First-principles data

With DFT-PBEsol, we obtain for tetragonal ordered Cd0.4Zn0.6Te (space group I-4m2) a Θ_D (elastic) of 193.8 K.
With DFT-PBEsol, we obtain for tetragonal Ni3In (space group I4/mmm) a Θ_D (elastic) of 355.2 K. In the lab, Ni3In (P63/mmc) shows a Debye temperature of 297 K (single crystal, calorimetric, low-temperature specific heat).
With DFT (r2SCAN), we obtain for tetragonal Sr3Lu2O5Te (space group P4/mmm) a Θ_D (elastic) of 299.9 K.
With DFT-PBEsol, we obtain for tetragonal Nb2VCr (space group P4/mmm) a Θ_D (elastic) of 263.6 K.
With DFT-PBEsol, we obtain for CoCu2Sn4 (space group C2/m) a Θ_D (elastic) of 301.2 K.
Calculations on orthorhombic V11Mn (space group Immm) with DFT-PBEsol yield a Θ_D (elastic) of 358.4 K.
Calculations on orthorhombic MgLa3O (space group Pmmm) with hybrid DFT (HSE06) yield a Θ_D (elastic) of 242.5 K.
Calculations on orthorhombic CrPd2Cu (space group Fmmm) with MACE-MPA-0 (machine-learned potential) yield a Θ_D (elastic) of 353.4 K.
Calculations on monoclinic ordered Mn8Sn0.5Ge0.5 (space group C2/m) with DFT-PBEsol yield a Θ_D (elastic) of 528.3 K.
With DFT (r2SCAN), we obtain for tetragonal NbRhNi2 (space group P4/mmm) a Θ_D (elastic) of 482.7 K.
Calculations on orthorhombic RhSbS (space group Pmn21) with BEEF-vdW yield a Θ_D (elastic) of 348.6 K.
Calculations on orthorhombic NaSe (space group Cmce) with DFT (r2SCAN) (remark: doubtful: it relaxed to a cell whose proportions differ from the given one's by over 8%) yield a Θ_D (elastic) of 185.6 K.